Calculated properties

At the DFT (LDA) level, Ca1 Mg2 S3 in Immm shows a mean high-frequency relative permittivity of 5.510 and a n_∞ (orientational average) of 2.347.
At the DFT-PBEsol level, Ba1 Mg1 O8 S2 in R3̄ shows a mean high-frequency relative permittivity of 2.791, a n_∞ (orientational average) of 1.671 and an optical birefringence (extraordinary minus ordinary) of -0.034.
At the HLE16 level, Sc3NO3 in P21/m shows a mean high-frequency relative permittivity of 5.814 and a n_∞ (orientational average) of 2.411.
According to DFT-PBEsol, CdSiAsP in I212121 (remark: doubtful) has a mean high-frequency relative permittivity of 12.23 and a n_∞ (orientational average) of 3.498.
According to DFT-PBEsol, LiLuF4 in I41/a has a mean high-frequency relative permittivity of 2.395, a n_∞ (orientational average) of 1.548 and an optical birefringence (extraordinary minus ordinary) of 0.032. Measurements on it find a refractive index of 1.468 (scheelite, at 632.8 nm, in the basal plane, 300 K).
At the r2SCAN+D3(BJ) level, ordered Na₀.₇₅Li₀.₂₅H₃Si₂O₆ in P1 shows a mean high-frequency relative permittivity of 2.303 and a n_∞ (orientational average) of 1.518.
At the DFT-PBEsol level, ordered Sn₀.₇₅Si₀.₂₅O₂ in Immm shows a mean high-frequency relative permittivity of 4.364 and a n_∞ (orientational average) of 2.089.
According to EV93, Cs2 I3 K1 in P3̄m1 has a mean high-frequency relative permittivity of 2.630, a n_∞ (orientational average) of 1.622 and an optical birefringence (extraordinary minus ordinary) of 0.007.
According to DFT-PBEsol, CaZrNbVO8 in I-4m2 has a mean high-frequency relative permittivity of 4.541, a n_∞ (orientational average) of 2.131 and an optical birefringence (extraordinary minus ordinary) of 0.205.
At the DFT-r2SCAN level, LiGaO2 in R3m shows a mean high-frequency relative permittivity of 3.380 and a n_∞ (orientational average) of 1.839. Experiment gives LiGaO2 (Pna21) an electronic permittivity of 3.027 (along a, ellipsometry) and a refractive index of 1.735 (single crystal, at 1600 nm, greatest principal value, x and z indices not resolved).
According to DFT-PBEsol, ordered Ge₀.₅Sn₀.₂₅Si₀.₂₅O₂ in Imm2 has a mean high-frequency relative permittivity of 4.247 and a n_∞ (orientational average) of 2.061.
At the DFT (LDA) level, MgCdZnSe3 in P3m1 (remark: doubtful) shows a mean high-frequency relative permittivity of 6.976 and a n_∞ (orientational average) of 2.641.
At the DFT-PBEsol level, Al1 As1 Ga1 In1 P2 in C2 (remark: doubtful) shows a mean high-frequency relative permittivity of 10.76 and a n_∞ (orientational average) of 3.280.
According to DFT-PBEsol, MgZn3C4N8 in R-3m has a mean high-frequency relative permittivity of 4.600 and a n_∞ (orientational average) of 2.145.
According to AK13, ordered Na₀.₅Li₀.₅H₃Si₂O₆ in Cc has a mean high-frequency relative permittivity of 2.180 and a n_∞ (orientational average) of 1.477.
According to DFT-PBEsol, Li5 Na1 O6 in R32 has a mean high-frequency relative permittivity of 2.902 and a n_∞ (orientational average) of 1.704.
At the DFT-PBEsol level, Al2 Sn1 Te1 in I4̄2d (remark: doubtful) shows a mean high-frequency relative permittivity of 13.68 and a n_∞ (orientational average) of 3.699.
According to DFT-PBEsol, BeZn3SeS3 in R3m has a mean high-frequency relative permittivity of 6.183, a n_∞ (orientational average) of 2.486 and an optical birefringence (extraordinary minus ordinary) of 0.005.
At the DFT-PBEsol level, Al3 As3 Ga3 P1 Sb2 in Cm (remark: doubtful) shows a mean high-frequency relative permittivity of 12.39 and a n_∞ (orientational average) of 3.519.
At the DFT-PBEsol level, Al1 Ga1 O5 Si1 in Cmc2₁ shows a mean high-frequency relative permittivity of 3.448 and a n_∞ (orientational average) of 1.857.
According to DFT-PBEsol, As1 Ca2 Mg1 P1 in Cmc2₁ has a mean high-frequency relative permittivity of 8.786 and a n_∞ (orientational average) of 2.964.
At the DFT-PBEsol level, ordered Na₀.₅Li₂.₅TeF in I4/mmm shows a mean high-frequency relative permittivity of 4.825, a n_∞ (orientational average) of 2.196 and an optical birefringence (extraordinary minus ordinary) of 0.043.
At the DFT-PBEsol level, Zn₂SiO₄-I shows a mean high-frequency relative permittivity of 3.209, a n_∞ (orientational average) of 1.791 and an optical birefringence (extraordinary minus ordinary) of 0.033. Measurements on it find a refractive index of 1.691 (willemite, at 589 nm) and a size of the birefringence of 0.02 (rhombohedral).
According to DFT-PBEsol, zinc-blende CdS in F4̄3m (remark: doubtful) has a mean high-frequency relative permittivity of 6.641 and a n_∞ (orientational average) of 2.577. Experimentally, it has an electronic permittivity of 5.27 (zincblende) and a refractive index of 2.5 (hawleyite, at 589 nm).